SbAlO3 (P4mm)
functional: HSE06@PBE
computed direct band gap: 2.978 eV

SnZrO3 (tin zirconium oxide) (Pm-3m)
functional: LDA
elastic tensor component C44: 57.20 GPa
VRH Poisson's ratio: 0.307
longitudinal wave velocity of the polycrystalline aggregate: 6.806 km/s
S-wave velocity of the polycrystalline material: 3.591 km/s
elastic Debye temperature θ_D: 498.4 K

W2Ni3B5 (Imm2)
functional: PBE
formation energy per atom: -0.2 eV per atom

Sr2ZrNbO6 (P4/mmm)
functional: PET-MAD-S 1.6 (machine-learned potential)
cell volume per atom: 14 Å3/atom

Cs3CoBr5 (cesium cobalt bromide) (I4/mcm), (001) in-plane biaxial strain of +2%
functional: PBE+U
max. atomic spin moment m_s: 2.636 μB

ordered SnS0.8Se0.2 (Immm), (001) in-plane biaxial strain of -1%
functional: LDA
cell volume per atom: 23 Å3/atom

ordered PbSi1.5Ge0.5C2 (P3m1), (0001) in-plane biaxial strain of +1.5%
functional: rev-vdW-DF2
N(E) within ~0.2 eV of E_F: 0.164 states/eV per atom
elastic strain energy: 6.680 meV per atom
average in-plane stress (tensile positive): 4.641 GPa

Nb2TaCN2 (Cm)
functional: r2SCAN
cell volume per atom: 11 Å3/atom

Al2PAs (P-4m2), +2.4% biaxial strain in the (001) plane
functional: PBE
computed band gap E_g: 1.3 eV

Fe2Co2Ni (R3m), on the lattice of Fe2Co2Pt
functional: r2SCAN
magnetic moment: 2.1 Bohr magnetons per atom

HgZnS2 (P63mc)
functional: MACE-MPA-0+D3(BJ) (machine-learned potential)
elastic tensor component C44: 18.80 GPa
VRH Poisson's ratio: 0.357
longitudinal wave velocity of the polycrystalline aggregate: 3.958 km/s
S-wave velocity of the polycrystalline material: 1.867 km/s
elastic Debye temperature θ_D: 221.3 K

Ce3HfO8 (P4/mmm), at 1.5 GPa
functional: PBE
lattice constant a: 3.776 Å
c lattice constant: 10.75 Å
mass per unit volume: 7.872 g/cc
average nearest-neighbor distance ⟨d_NN⟩: 2.302 Å
shortest O–X distance (X in the first shell): 2.254 Å
longest O bond length in the first coordination shell: 2.766 Å

NbTi2CN2 (P3m1)
functional: PBEsol
N(E) within ~0.2 eV of E_F: 0.378 states/eV per atom

Ruddlesden–Popper Ru2Sr3O7 (I4/mmm), +1% uniaxial deformation along [100]
functional: MACE-MPA-0 (machine-learned potential)
cell volume per atom: 14 Å3/atom
experimental value: unstrained Ru2Sr3O7 (I4/mmm): volume 12.96 Å³/atom (diffraction)

cubic SnMg2
functional: PET-MAD-S 1.6+D3(BJ) (machine-learned potential)
longitudinal wave velocity of the polycrystalline aggregate: 4.971 km/s
S-wave velocity of the polycrystalline material: 3.034 km/s
elastic Debye temperature θ_D: 340.6 K
experimental value: Debye temperature 340 K (from elastic constants, from measured elastic constants)

Gd3Ru2Ga intermetallic (Fd-3m)
functional: PBE+U
lattice constant a: 12.76 Å